Simulation summary

Formula  Space group  Case  Method  Remark  Result  experiment
TiAl3-type VPd<sub>3</sub>  -  substitutional W impurity at the vanadium site (W<sub>V</sub>), 1 in every 8 substituted  hybrid DFT (HSE06)  doubtful  net μ<sub>spin</sub> per cell 14.21 μ_B  -
Zr<sub>2</sub>MoN<sub>3</sub>(100) surface  C2/m, no. 12  slab thickness = 17.1 Å  DFT (r2SCAN)  -  mean nearest-neighbour (NN) spacing 2.174 angstrom; slab thickness between the outermost nuclei 15.63 angstrom; minimum interatomic distance 2.039 angstrom  -
PtSnNb<sub>2</sub>S<sub>8</sub>  Pm, no. 6  free-standing 2D crystal, 1-layer  mBEEF  doubtful: it includes the strain energy of another functional's geometry  formation energy -0.69 eV/atom  -
K<sub>2</sub>TlBr<sub>3</sub>(001) surface  Immm, no. 71  slab thickness = 13.9 Å  SCAN+rVV10  -  electron affinity (EA) 1.42 eV  -
Fe<sub>4</sub>Rh<sub>5</sub>Zn(110) surface  P4/mmm, no. 123  slab thickness = 8.4 Å  WC  -  N(E) within ~0.2 eV of E<sub>F</sub> 0.735 states/eV per atom; DOS spin polarization near E<sub>F</sub> -43.99 %; maximum local spin moment 3.134 μ_B  -
Ba<sub>4</sub>PtPd<sub>2</sub>  I-42d, no. 122  neutral Pd-on-Pt antisite defect (PdPt), supercell of 28 atoms  DFT (PBEsol)  -  N(E) within ~0.4 eV of E<sub>F</sub> 0.533 states/eV per atom  -
CoSBr  C2/m, no. 12  -  rev-vdW-DF2  -  formation energy -0.60 eV/atom  -
Rb2K4SbBi  P-6m2  Ba substituting for Rb (next to 3 Bi and 6 K), 1 in 6  PET-OMat-S (machine-learned potential)  -  energy of substitution -0.58 eV  -
GaAlAs<sub>2</sub>  P3m1, no. 156  neutral vacancy on the As sublattice (VAs) (site 5 of 6), supercell of 48 atoms  DFT (r2SCAN)  -  mean outward NN displacement Δr around the defect -0.193 angstrom; maximum displacement of a host atom from its unrelaxed position 0.421 angstrom  -
Ti<sub>2</sub>MnRh<sub>2</sub>CuGa<sub>2</sub>  P-4m2, no. 115  neutral vacancy on the Ga sublattice (VGa), 32-atom supercell, referenced to the pure elements  DFT (PBEsol)  -  defect formation enthalpy ΔH<sub>f</sub> 3.47 eV  -
Zr<sub>2</sub>Sn<sub>2</sub>S<sub>7</sub>Se  Pm, no. 6  free-standing 2D crystal, 1-layer  HSE12  -  calculated minimum direct band gap 1.499 eV  -
SrScP  P4/nmm, no. 129  substitutional B impurity at the P site (BP), 1 in every 8 substituted  hybrid DFT (HSE06)  -  N(E) within ~0.4 eV of E<sub>F</sub> 0.508 states/eV per atom  -
BiVO<sub>4</sub>  Pnna, no. 52  substitutional Mo impurity at the vanadium site (Mo<sub>V</sub>), 1 in every 8 substituted  DFT (PBEsol)  -  net μ<sub>spin</sub> per cell 1 μ_B; maximum local spin moment 0.218 μ_B  -
Cs<sub>2</sub>MnCl<sub>4</sub>  C2/m, no. 12  substitutional Au impurity at the Mn site (AuMn), 1 in every 4 substituted  hybrid DFT (HSE06)  -  calculated widest DOS gap near the Fermi level E<sub>F</sub> 3.019 eV; calculated gap between the highest occupied and lowest unoccupied levels 0.000 eV; net μ<sub>spin</sub> per cell 4 μ_B; maximum local spin moment 4.545 μ_B  -
Fe<sub>3</sub>CoNi<sub>12</sub>  Amm2, no. 38  -  DFT (r2SCAN)  -  mean separation ⟨d⟩ between iron and its 12 closest neighbors 2.483 angstrom  -
ZrPd<sub>2</sub>Cu  I4/mmm, no. 139  -  PET-MAD-S 1.6 (machine-learned potential)  -  lowest zone-center optical phonon frequency (negative if imaginary) 132.4 cm-1  -
Fr<sub>2</sub>TaCl<sub>6</sub>  Fm-3m, no. 225  -  hybrid DFT (HSE06)  doubtful: it includes the strain energy of another functional's geometry  formation energy -1.72 eV/atom  -
Ba2TaS2Se2  I4/mmm  (001) surface, 16.1 Å film  DFT (r2SCAN)  -  surface energy γ 0.28 J/m^2  -
VRuAg<sub>2</sub>(101) surface  P4/nmm, no. 129  slab thickness = 8.6 Å  DFT (r2SCAN)  -  surface energy γ 1.86 J/m^2  -
NbCoGe  F-43m, no. 216  -  SevenNet-0 (machine-learned potential)  -  Hill shear modulus 30.61 GPa; modulus of elasticity (Hill average) 86.14 GPa; C<sub>11</sub> 200.7 GPa; C<sub>12</sub> 131.8 GPa; C<sub>44</sub> 28.29 GPa; ν (Hill average) 0.407  -
TiCoSi<sub>4</sub>(11-20) surface  R-3m, no. 166  slab thickness = 3.6 Å  DFT (r2SCAN)  -  N(E) within ~0.2 eV of E<sub>F</sub> 0.471 states/eV per atom  -
Zn<sub>2</sub>SSe  Cm, no. 8  neutral vacancy on the Se sublattice (VSe) (site 1 of 3), 36-atom supercell, referenced to the pure elements  rSCAN  doubtful: it includes the strain energy of another functional's geometry  defect formation enthalpy ΔH<sub>f</sub> 3.95 eV  -
RbNa<sub>2</sub>AcI<sub>6</sub>  R3, no. 146  substitutional Sr impurity at the Ac site (SrAc), 1 in every 4 substituted  DFT (PBEsol)  -  net μ<sub>spin</sub> per cell 1 μ_B; maximum local spin moment 0.170 μ_B  -
Y<sub>2</sub>Rh<sub>5</sub>P<sub>2</sub>  P4/mmm, no. 123  substitutional Te impurity at the P site (TeP), 1 in every 8 substituted  DFT (r2SCAN)  -  unit cell dimension a 4.131 angstrom; c lattice constant 8.709 angstrom; average distance from the dopant site to its 5 nearest neighbors 2.615 angstrom; relative variation of the volume per atom 3.002 %  -
orthorhombic ZnGeN<sub>2</sub>  -  -  DFT (r2SCAN)  -  unit cell dimension a 5.447 angstrom; lattice parameter b 6.425 angstrom; c lattice constant 5.188 angstrom  a = 6.45, b = 5.462, c = 5.193 Å (ordered orthorhombic, wurtzite-derived, powder X-ray diffraction, on the paper's own axes)
Mn<sub>3</sub>Ir<sub>3</sub>Co<sub>3</sub>Pb<sub>2</sub>Si  Imm2, no. 44  -  hybrid DFT (HSE06)  -  total magnetic moment per atom 1.36 μB per atom  -
ZrTi3Pt4Pd8  I4/mmm  -  MS-B86bl  doubtful: the average over energy may be far from the value at the Fermi level itself, and can even change the other way  N(E) within ~0.4 eV of E<sub>F</sub> 0.496 states/eV per atom  -
CoPd2  C2/m  (100) surface, 14.5 Å film  MEAM (force field)  -  surface energy γ 1.95 J/m^2  -
Hf<sub>6</sub>Zr<sub>2</sub>N  Fm-3m, no. 225  neutral vacancy on the Hf sublattice (VHf), supercell of 36 atoms  MS1  -  N(E) within ~0.4 eV of E<sub>F</sub> 1.008 states/eV per atom  -
SrSiAs2  I-42d  (110) surface, 12.6 Å film  DFT (r2SCAN)  -  electron affinity (EA) 3.00 eV  -
B19 MoRh(001) surface  -  slab thickness = 9.6 Å  DFT (r2SCAN)  -  calculated band gap E<sub>g</sub> 0.00 eV  bulk MoRh (phase not stated): band gap = 0 eV (a metal, no gap)
PdNi<sub>5</sub>Te<sub>8</sub>  F-43m, no. 216  -  DFT (r2SCAN)  -  ρ<sub>calc</sub> 7.562 g/cm³; mean nearest-neighbour (NN) spacing 2.537 angstrom; unit cell dimension a 10.77 angstrom; mean separation ⟨d⟩ between tellurium and its 4 closest neighbors 2.569 angstrom  -